First-principles data

Cd<sub>4</sub>O<sub>2</sub>TeSe (I-4) by SCAN+rVV10 -> atomic volume 22.5 Å³/atom
Ti10TaNb (C2/m) by r2SCAN meta-GGA -> atomic volume 17.5 Å³/atom
Ba₄AsBr₅ (No. 71) by MACE-MPA-0+D3(BJ) (machine-learned potential) -> atomic volume 39.4 Å³/atom
TiPd<sub>3</sub>Zn<sub>2</sub> (P4/mmm) by r2SCAN meta-GGA -> atomic volume 14.4 Å³/atom
La<sub>4</sub>Zn<sub>2</sub>In (R-3m) by DFT (PBEsol) -> atomic volume 28.2 Å³/atom
B1 lead selenide by r2SCAN meta-GGA -> atomic volume 29.5 Å³/atom; vs measured: volume 28.71 Å³/atom (diffraction)
In6Bi2SbSe3 (C2/m) by PET-MAD-S 1.6 (machine-learned potential) -> atomic volume 27.4 Å³/atom
BaSrBi<sub>2</sub>O<sub>5</sub> (Pnma) by MACE-MPA-0 (machine-learned potential) -> atomic volume 21.9 Å³/atom
SnGeO3 (P21/c) by r2SCAN+rVV10 -> atomic volume 17.5 Å³/atom
V<sub>4</sub>CuTe<sub>8</sub> (F-43m) by r2SCAN meta-GGA -> atomic volume 25.5 Å³/atom
RhNiSi<sub>3</sub>Ge (Pm) by MACE-MPA-0 (machine-learned potential) -> atomic volume 15.1 Å³/atom
Zr<sub>3</sub>Ti<sub>2</sub>Al<sub>3</sub> (C2) by DFT (PBEsol) -> atomic volume 18.3 Å³/atom
ordered Ba<sub>2</sub>SiSe<sub>0.5</sub>S<sub>3.5</sub> (P1) by MACE-MPA-0 (machine-learned potential) -> atomic volume 28.5 Å³/atom
NbIrB<sub>3</sub> (Cmcm) by DFT (PBEsol) -> atomic volume 9.5 Å³/atom
rubidium hexachlorotellurate (Rb<sub>2</sub>TeCl<sub>6</sub>) (I4/m) by HSE06 hybrid DFT -> atomic volume 32.0 Å³/atom; vs measured: Rb2TeCl6 (Fm-3m): volume 29.77 Å³/atom (diffraction)
ZrTeSe (Cm) by HSE06 hybrid DFT -> atomic volume 24.3 Å³/atom
Hf<sub>2</sub>FeN<sub>2</sub> (I4/mmm) by PET-OMat-S (machine-learned potential) -> atomic volume 11.7 Å³/atom
Zn3V2O8 (R-3m) by HSE06 hybrid DFT -> atomic volume 11.1 Å³/atom
ScCo2ZnGe2 (P-3m1) by DFT (PBEsol) -> atomic volume 14.0 Å³/atom
Ag<sub>2</sub>CdSiS<sub>2</sub>Te<sub>2</sub> (Fmm2) by r2SCAN meta-GGA -> atomic volume 26.7 Å³/atom
ordered Ga<sub>1.5</sub>Al<sub>0.5</sub>NP (Cm) by r2SCAN meta-GGA -> atomic volume 15.6 Å³/atom
Mn<sub>3</sub>Ge (P6<sub>3</sub>/mmc) by PET-OMat-S (machine-learned potential) -> atomic volume 11.6 Å³/atom
Zr<sub>2</sub>Ti<sub>2</sub>PdAu (I-4m2) by HSE06 hybrid DFT -> atomic volume 18.6 Å³/atom
MgLaPd (P-62m) by r2SCAN meta-GGA -> atomic volume 24.0 Å³/atom
ZrV<sub>2</sub>Ru<sub>3</sub> (P4/mmm) by SevenNet-0 (machine-learned potential) -> atomic volume 15.0 Å³/atom
VZn<sub>5</sub>Pt<sub>3</sub> (Imm2) by r2SCAN+rVV10 -> atomic volume 14.0 Å³/atom
Sc<sub>2</sub>NiAl<sub>4</sub>Ge<sub>2</sub> (I4/mmm) by PET-OMat-S (machine-learned potential) -> atomic volume 17.2 Å³/atom
CsPbAs (R3m) by HSE06 hybrid DFT -> atomic volume 38.2 Å³/atom
CrCl2I (Cmcm) by rVV10 (remark: not the ground state) -> atomic volume 28.1 Å³/atom
LiZr<sub>2</sub>N<sub>3</sub> (P-3m1) by r2SCAN meta-GGA -> atomic volume 11.9 Å³/atom
Ba4Ru4AsP3 (I4mm) by PET-OMat-S (machine-learned potential) -> atomic volume 28.3 Å³/atom
CaMg<sub>3</sub>Ti<sub>4</sub>O<sub>12</sub> (Pm) by r2SCAN meta-GGA -> atomic volume 10.2 Å³/atom